First-principles data

cubic CsPbCl3 (Pm-3m) (-1.6% biaxial strain in the (001) plane) was studied in SevenNet-0 (machine-learned potential) (remark: without LO-TO splitting), where its highest zone-center phonon equals 131 cm-1.
Within rev-vdW-DF2, GeMo2SnTe6 (R3) (-1% biaxial strain in the (0001) plane) is found to have a volume of 28.9 Å³/atom.
A sheet of GeSb2SeTe3 (+2.4% uniaxial strain in its plane, at right angles to a shortest lattice vector) was studied in PBE0@PBE, where its calculated smallest direct gap equals 1.407 eV.
Within SevenNet-0 (machine-learned potential), ilmenite-type LiNbO3 (R-3) is found to have a volume of 11.7 Å³/atom. In the lab, it shows a volume of 11.26 Å³/atom (diffraction).
Within PET-OMat-S+D3(BJ) (machine-learned potential), Cs$_{2}$ClBr (R$\bar{3}$m) is found to have an elastic constant C44 of 9.86 GPa, a Poisson's ratio (Hill average) of 0.303, a longitudinal speed of sound in a polycrystal of 2.389 km/s, a transverse speed of sound in a polycrystal of 1.269 km/s and an elastic Debye temperature of 118.6 K.
In$_{8}$N$_{5}$P$_{3}$ (P3m1) was studied in r2SCAN, where its lattice constant a equals 3.772 Å, its lattice constant c equals 24.66 Å, its density equals 5.911 g/cm³ and its mean distance to the nearest neighbour equals 2.266 Å.
Within r2SCAN+D3(BJ), In$_{2}$Sb$_{2}$SeTe$_{5}$ (Cm) is found to have a calculated band gap of 0.00 eV.
Within SevenNet-l3i5 (machine-learned potential), rock salt TiN (remark: without LO-TO splitting) is found to have a highest zone-center phonon of 486 cm-1.
Ti$_{2}$WMoAl$_{12}$ (P4/mmm) was studied in PET-OMat-S (machine-learned potential) (remark: without LO-TO splitting), where its highest zone-center phonon equals 366 cm-1.
BiFeO3 (Pm-3m) was studied in TPSS, where its density of states within about 0.2 eV of the Fermi level equals 0.536 states/eV per atom, its spin polarisation near the Fermi level equals -63.33 % and its largest spin moment on one atom equals 2.433 μB. When BiFeO3 (R3c) is measured, the ordered moment is 3.75 μB (for Fe).
Within LAK, InAlO$_{3}$ (R3c) (at the lattice parameters of ScAlO$_{3}$) is found to have a calculated band gap of 3.39 eV.
Within PBEsol, CoCu$_{2}$ (C2/m) is found to have a volume of 11.1 Å³/atom.